Simulation summary

Formula & Symmetry & System & Theory & Remark & Result & observed \\
\hline
FeMn5 & Amm2, orthorhombic & - & r2SCAN-L & doubtful: it includes the strain energy of another functional's geometry & heat of formation 0.1 eV atom⁻¹ & - \\
C22H10Cl4N2 & P-1 & at 6 GPa & r2SCAN+D3(BJ) & - & volume 10 Å³/atom & C22H10Cl4N2 (P-1) at ambient pressure: volume 12.57 Å³/atom (174 K, diffraction) \\
MoAg & Pmma & - & TM & - & heat of formation 0.5 eV atom⁻¹ & - \\
AcLi2NaP2 & P-3m1, trigonal & - & r2SCANh & - & calculated electronic band gap 1.6 eV & - \\
Y4Ag2InGa & R-3m & - & r²SCAN & - & volume 24 Å³/atom & - \\
Cu8Co4Fe & C2/m, monoclinic & at 8 GPa & r²SCAN & - & spin polarization ratio near the Fermi energy -49.08 %; maximum local spin moment 2.988 Bohr magnetons & - \\
Fe4PbAs10O22 & P-1, triclinic & biaxially strained by +0.5% in the (001) plane & rVV10 & not the ground state; without LO-TO splitting & highest optical phonon frequency at Γ 725 1/cm & - \\
Pt2NiFe & P-1, triclinic & - & EAM (force field) & - & G_VRH 52.88 GPa; VRH Young's modulus 146.4 GPa; isotropic Poisson ratio (VRH) 0.384; polycrystalline longitudinal sound velocity 4.122 km s⁻¹; shear sound speed (polycrystalline) 1.787 km s⁻¹; θD from elastic constants 257.9 K & - \\
ZrNbHfS6 & R3, rhombohedral & - & rVV10 & - & elastic stiffness c33 49.15 GPa; elastic stiffness c44 11.64 GPa; isotropic Poisson ratio (VRH) 0.237 & - \\
GaCr & Fd-3m, cubic & - & HISS & - & calculated electronic band gap 0.0 eV & - \\
Sn2Ge2Pb3 & R3m, rhombohedral & - & mTASK & - & calculated electronic band gap 0.0 eV & - \\
chalcopyrite CdSnP2 & I-42d & - & LDA & - & mh* (harmonic average over directions) 0.075 mₑ & - \\